DFT results

PBE predicts that rock-salt NbC [Fm-3m] has an atomic volume of 11.2 A^3/atom. In experiments on NbC (Fm-3m), the volume is 11.16 Å³/atom (diffraction).
LDA gives calcium magnesium metasilicate diopside an atomic volume of 10.6 A^3/atom. As measured, it has a volume of 10.93 Å³/atom (10 K, diffraction).
PBE predicts that In3AlP4 [Cm, #8] has an atomic volume of 24.9 A^3/atom.
MACE-MPA-0 (machine-learned potential) predicts that CsO3Cl [Pmn2_1, #31] (remark: doubtful: it relaxed to a cell whose proportions differ from the given one's by over 8%) has an atomic volume of 22.8 A^3/atom. In experiments on CsO3Cl (R3m), the volume is 19.67 Å³/atom (298 K, diffraction).
SevenNet-l3i5 (machine-learned potential) gives Ge3Si5 [Cm] an atomic volume of 21.5 A^3/atom.
PET-OMAD-S (machine-learned potential) predicts that In2PN [P-4m2] has an atomic volume of 20.0 A^3/atom.
PET-OMat-S (machine-learned potential) gives In3AlGaP5 [Cm, #8] an atomic volume of 24.0 A^3/atom.
PET-MAD-S 1.6+D3(BJ) (machine-learned potential) gives Sc2InN3 [P2_1/m, #11] an atomic volume of 11.6 A^3/atom.
PET-MAD-S 1.6 (machine-learned potential) gives hexagonal sodium phosphide an atomic volume of 23.1 A^3/atom. In the lab, it shows a volume of 23.32 Å³/atom (165 K, diffraction).
PBE+D3(BJ) gives diphosphorus trisulfide [C2/m, #12] an atomic volume of 18.7 A^3/atom.
PBE predicts that BaSrH3NSe6 [P-62c] has an atomic volume of 23.8 A^3/atom.
PBE gives PtLi2H2 [I4/mmm] an atomic volume of 10.0 A^3/atom.
PET-MAD-S 1.6+D3(BJ) (machine-learned potential) gives Ag4Mg2Ge2Te7S [P1, #1] an atomic volume of 29.9 A^3/atom.
EAM (force field) gives Fe3Co4Ni [Amm2, #38] an atomic volume of 11.2 A^3/atom.
PBEsol gives LaSc2GaO6 [R3, #146] an atomic volume of 11.9 A^3/atom.
PBEsol predicts that CdZnPF [P-6m2, #187] has an atomic volume of 18.4 A^3/atom.